Calculated properties

With DFT (PBE), we obtain for CaNdZnTaO6 [F-43m] a net spin moment of 0.3 μ_B/atom. Calculations on NbVS2Se2 [P3m1] (external pressure of 1.5 GPa) with optB86b-vdW yield a net spin moment of 0.1 μ_B/atom. Calculations on HfZr2CrN4 [C2/m] with DFT (PBEsol) yield a net spin moment of 0.1 μ_B/atom. With PBE+D3(BJ), we obtain for MoVS2Se2 [P-6m2] (+2.4% biaxial strain parallel to (0001), zero out-of-plane strain) a net spin moment of 0.2 μ_B/atom. Calculations on MnCdC2O6 [R-3] (lattice fixed to that of MnFeC2O6) with DFT (PBEsol) yield a net spin moment of 0.5 μ_B/atom. With DFT (PBEsol), we obtain for CoNiCuAl3 [Pm] (under biaxial strain of -1.5% in the (010) plane) a net spin moment of 0.1 μ_B/atom. With DFT (PBEsol), we obtain for CoPt3Cu3 [Imm2] (+2.25% biaxial strain in the (001) plane) a net spin moment of 0.3 μ_B/atom. With DFT (PBE), we obtain for GdYO3 [P3m1] (lattice fixed to that of LaYO3) a net spin moment of 1.4 μ_B/atom. With DFT (PBE), we obtain for Mg3CoZn9Si5 [P-62m] a net spin moment of 0.0 μ_B/atom. With DFT (PBEsol), we obtain for CdMnTe2 [Pmmm] a net spin moment of 0.0 μ_B/atom. With PBE+U+D3(BJ), we obtain for Cu2CdSnO4 [P-3m1] (external pressure of 4 GPa) a net spin moment of 0.0 μ_B/atom. Calculations on L12 MnNi3 [Pm-3m] with DFT (PBE) yield a net spin moment of 1.2 μ_B/atom. Experimentally, it has a saturation moment per atom of 1.02 μB (atomically ordered). With DFT-LDA, we obtain for Ge2VSbS5 [P3m1] a net spin moment of 0.2 μ_B/atom. Calculations on Co2GaSn [P4/mmm] (external pressure of 3 GPa) with DFT (PBE) yield a net spin moment of 0.3 μ_B/atom. With DFT (PBE), we obtain for Pd5Ni3 [Cmm2] a net spin moment of 0.5 μ_B/atom. With DFT (PBE), we obtain for HfVS4 [R-3m] a net spin moment of 0.3 μ_B/atom. Calculations on LaTiTaNbO8 [P2] with hybrid DFT (HSE06) yield a net spin moment of 0.1 μ_B/atom. With HSEsol, we obtain for Li2CuO2 [Immm] a net spin moment of 0.2 μ_B/atom. In experiments on Li2CuO2 (Immm), the saturation moment per atom is 0.198 μB (single crystal, in a saturating field, 1.45 K, pulsed-field magnetization to 60 T). With DFT (r2SCAN), we obtain for CaRuO2Se [P4/mmm] (external pressure of 15 GPa) (remark: doubtful) a net spin moment of 0.2 μ_B/atom. With revPBE, we obtain for a sheet of VOBr (+4% biaxial strain in its plane) a net spin moment of 0.7 μ_B/atom. With DFT (PBE), we obtain for Fe6Co [C2/m] (uniaxial strain ∥ [001]: -1.5%) a net spin moment of 2.3 μ_B/atom. With WC, we obtain for FeCo9 [P-6m2] (external pressure of 6 GPa) a net spin moment of 1.6 μ_B/atom. With PW91, we obtain for δ-VN (lattice fixed to that of VC) a net spin moment of 0.0 μ_B/atom. With LAK, we obtain for Sr2TiMnO6 [P4/mmm] (+1% uniaxial strain along [100]) (remark: not the ground state) a net spin moment of 0.3 μ_B/atom. Calculations on MnNbGa2 [Pmn2_1] with DFT (r2SCAN) (remark: not the ground state) yield a net spin moment of 0.6 μ_B/atom. With DFT (r2SCAN), we obtain for Fe2OSe [R-3m] (remark: not the ground state) a net spin moment of 1.8 μ_B/atom. Calculations on WVS4 [Cmmm] with hybrid DFT (HSE06) yield a net spin moment of 0.4 μ_B/atom. Calculations on Li2Pd3Ni3 [Pbam] with DFT (PBE) yield a net spin moment of 0.3 μ_B/atom. Calculations on Ba2RuTaO6 [P4/mmm] (under biaxial strain of +2.4% in the (001) plane) with DFT-LDA yield a net spin moment of 0.1 μ_B/atom. With HSE06@PBE, we obtain for K3MoI6 [Fm-3m] a net spin moment of 0.3 μ_B/atom. With DFT (PBE), we obtain for LuDyFe4 [F-43m] a net spin moment of 0.1 μ_B/atom. With DFT (PBEsol), we obtain for MnSeO4 [Cmcm] (remark: not the ground state) a net spin moment of 0.8 μ_B/atom.